1. tetragonal PbTl3F5 [#129]: an optimally tuned hybrid (PBE-based) tuned short-range Hartree–Fock exchange fraction 54.6 %, spatial spread of the Wannier orbital on which the hybrid functional is tuned 2.16 Å²
2. orthorhombic MnZnCl4 [#43]: r2SCAN+U+rVV10 maximum local moment m_max 4.47 Bohr magnetons, μ_0M 0.00 T, energetic preference for ferromagnetism over the lowest-lying alternative ordering -16 meV per magnetic atom
3. monoclinic Cu4Na2S3 [#12]: HSE06 hybrid DFT volume per atom 17 Å^3/atom; vs expt.: volume = 16.50 Å³/atom (diffraction)
4. tetragonal CsAlI4 (caesium tetraiodoaluminate) [#88]: DFT (PBE) magnetic moment 0.0 μB/atom
5. tetragonal InRh2Zr2 [#127]: DFT (PBE) volume per atom 19 Å^3/atom
6. triclinic Zr3Hf2Y2O13 [#1]: DFT (PBE) theoretical smallest direct band-gap energy E_g,dir 4.04 eV
7. LiFe2MoO6 [R3]: r2SCAN meta-GGA maximum local moment m_max 3.67 Bohr magnetons, μ_0M 0.00 T, energetic preference for ferromagnetism over the lowest-lying alternative ordering -3 meV per magnetic atom
8. monoclinic OsLa3I3 [#11]: DFT (PBE) volume per atom 38 Å^3/atom
9. hexagonal CsAlF4 (caesium tetrafluoroaluminate) [#189]: r2SCAN meta-GGA volumetric mass density 4.07 g/cm³, decomposition energy ΔE_d (compound minus competing phases) -15 meV/atom, atomization energy per atom 4.95 eV atom⁻¹
10. triclinic Ba3Si2B6O16 [#2]: evGW0 from r2SCAN smallest direct gap from eigenvalue self-consistent GW0 9.11 eV
11. rhombohedral RbIO3 (rubidium iodate) [#160]: r2SCAN meta-GGA r2SCAN-calculated ε_inf 3.50
12. TiTaGaC [P63mc]: r2SCAN meta-GGA magnetic moment 0.0 μB/atom
13. antifluorite dipotassium monoxide [#225]: r2SCAN meta-GGA volume per atom 22 Å^3/atom; vs expt.: volume = 22.22 Å³/atom (diffraction)
14. tetragonal ThC2N4 [#124]: r2SCAN meta-GGA volumetric mass density 4.21 g/cm³, decomposition energy ΔE_d (compound minus competing phases) 133 meV/atom, atomization energy per atom 6.36 eV atom⁻¹
15. tetragonal Mn2BeCs2Te4 [#134]: r2SCAN+rVV10 formation enthalpy -0.9 eV atom⁻¹
16. rhombohedral AlLaH6 [#166]: HSE06 hybrid DFT theoretical smallest direct band-gap energy E_g,dir 4.04 eV